First-principles data

optB86b-vdW on r²SCAN geometries gives Ru₂Al₃ (I4/mmm) a formation energy of -0.67 eV/atom.
In experiments on CoTi (Pm-3m), the formation enthalpy is -82.6 kJ/mol, or -0.428 eV/atom (298 K, direct synthesis calorimetry). PBEsol on rescaled r²SCAN geometries predicts that CoTi (Pm3̄m) (remark: run without spin, though r2SCAN and PBEsol would make the crystal ferromagnetic) has a formation energy of -0.41 eV/atom.